First-principles data

Cd2Zn2PSe2I (Pc) | r²SCAN+rVV10 | cell volume per atom 26.6 Å^3/atom
Ba2CoNi3Si4 (P-4m2) | GGA-PBEsol | cell volume per atom 18.5 Å^3/atom
Gd8RhTa7O32 (C2) | r²SCAN | cell volume per atom 12.6 Å^3/atom
Li2Ba3B12Se3 (P-4m2) | r²SCAN | cell volume per atom 15.1 Å^3/atom
La4RhTe3 (Pm-3m) | r²SCAN+rVV10 | cell volume per atom 32.1 Å^3/atom
Zr4Fe7Si (R-3m) | r²SCAN | cell volume per atom 14.8 Å^3/atom
Rh3CuGa6 (P3m1) | r²SCAN | cell volume per atom 15.3 Å^3/atom
KBaNbS4 (Pnma) | HSEsol | cell volume per atom 28.2 Å^3/atom
Ti4Ag2Au3C3 (P6_3/mmc) | GGA-PBEsol | cell volume per atom 13.6 Å^3/atom
Tl2Ti4O9 (P-3c1) | r²SCAN+rVV10 | cell volume per atom 14.2 Å^3/atom [experimental value: Tl2Ti4O9 (C2/m): volume 13.78 Å³/atom (diffraction)]
manganese(II) arsenate (P2_1/c) | HSE | cell volume per atom 13.2 Å^3/atom [experimental value: volume 13.01 Å³/atom (293 K, diffraction)]
Pt2Au3 (R-3m) | r²SCAN | cell volume per atom 16.6 Å^3/atom
AlTi15O32 (I-4m2) | r²SCAN | cell volume per atom 11.3 Å^3/atom
Cs4Na3CaSbTe3 (C2/m) | r²SCAN+rVV10 | cell volume per atom 40.4 Å^3/atom
MgHf2Ti3N6 (C2/m) | r²SCAN | cell volume per atom 10.3 Å^3/atom
KNaSbAsF10 (P-1) | r²SCAN+rVV10 | cell volume per atom 15.3 Å^3/atom